When Ta3V2Si3B in P63/mcm is calculated with r²SCAN, the formation energy per atom is -0.74 eV atom⁻¹.

When the hydrogen interstitial (H_i) in Be4AlSi2C4N in P3m1 is calculated with the study of a defect (r2SCAN, against HSE06's band edges), the ΔEf of the defect at midgap under optimal growth conditions for its formation is 2.18 eV.

We ran G₀W₀@r2SCAN, with the vacuum from r2SCAN on Cs3SnF5(010) surface in Ibam and found that its ionization energy (G0W0) is 6.09 eV and its G0W0 electron affinity is 1.36 eV.

We ran r²SCAN on Nd2NiGeO6 in P2_1/c (remark: 4f moments left out) and found that its maximum local moment m_max is 1.64 μ_B, its μ_0M_s is 0.00 T and its energy of the lowest non-ferromagnetic order relative to the ferromagnetic state is -9 meV per magnetic atom.

We ran r2SCAN, against HSE06's band edges on a lithium atom occupying a zinc lattice site (Li_Zn) in Rb8Zn11GeS16 in C2 and found that its EA − EV is 1.26 eV and its energy separation between the deepest defect level and the nearest band edge is 1.26 eV.

When K5SbH3I in Pmc2_1 is calculated with r2SCAN+rVV10, the calculated Eg is 2.32 eV.

When strontium peroxide (SrO2) in I4/mcm is calculated with r²SCAN, the volume per atom is 13.6 Å³ per atom. When SrO2 (I4/mmm) is measured, the volume is 13.76 Å³/atom (diffraction).

We ran HSEsol on KAg15Cd8Si8Se24S8 in P1 (non-spin-polarized) and found that its formation energy per atom is -0.50 eV atom⁻¹.

We ran the study of adsorption in HSE06+D4 (starting from r2SCAN's structures) on Sc2Hf5NbN8(001) surface in I4/mmm and found that its ΔE_ads(CO) at the HSE06-D4 level is -1.62 eV.

When Co2Pt6B in Fm-3m is calculated with r²SCAN, the formation energy per atom is -0.14 eV atom⁻¹.

When PbSiO4 in I4_1/amd is calculated with G₀W₀@r2SCAN (with r2SCAN's spin-orbit coupling added), the calculated smallest direct gap from G0W0 with spin-orbit coupling is 2.16 eV and the calculated energy difference between the lowest direct and fundamental quasiparticle gaps (G₀W₀ including spin–orbit coupling) is 0.00 eV.

When GdMnSc22Te12Se24 in Pmm2 is calculated with r2SCAN+rVV10, the calculated Eg is 0.00 eV.

We ran r2SCAN+rVV10 on BaIr4Sn2Sb10 in C2/m and found that its density is 9.57 g/cm³, its decomposition energy (negative if stable) is -52 meV atom⁻¹ and its cohesive energy (E_coh) is 4.50 eV atom⁻¹.

When Bi2Se in P-3m1 is calculated with r2SCAN+D4, the formation energy per atom is -0.24 eV atom⁻¹.

When Al8As6S3 in Cmc21 is calculated with HSE, the calculated lowest direct bandgap is 2.79 eV and the calculated band gap in the presence of spin-orbit coupling is 2.75 eV.

When Sr3Lu2Si3O12(110) surface in Ia-3d is calculated with r²SCAN (remark: perhaps lowered by a distortion), the surface formation energy is 2.02 J/m².

We ran RPBE on the (010) surface of Er3Ru2Ge2Si in Cmcm and found that its energy of nitrogen adsorption with the revised Perdew–Burke–Ernzerhof (RPBE) functional is -1.14 eV.

We ran r²SCAN on CsLaIrSi4 in Cmcm and found that its magnetization M is 0.00 μ_B/atom.

When Ta2W2As in P4/nmm is calculated with r²SCAN, the density is 15.78 g/cm³, the cohesive energy (E_coh) is 7.18 eV atom⁻¹ and the DOS at the Fermi level is 0.286 per eV per atom.

We ran PBE0 on KAc2O2N in P-3m1 and found that its magnetization M is 0.00 μ_B/atom.

When a neutral missing oxygen atom (v_O) in CsAlGeO4 in Pma2 is calculated with r²SCAN, the vacancy-induced change in total magnetic moment is 0.00 μ_B.

When Pt3AgSn4 in P6_3/mmc is calculated with BEEF-vdW, the calculated Eg is 0.00 eV.

When fluorite-type nickel disilicide(311) surface (non-spin-polarized) is calculated with r²SCAN, the surface formation energy is 1.39 J/m².

We ran r²SCAN on ordered Ta0.4Nb0.6Re(215) surface in P4/mmm and found that its surface formation energy is 3.47 J/m².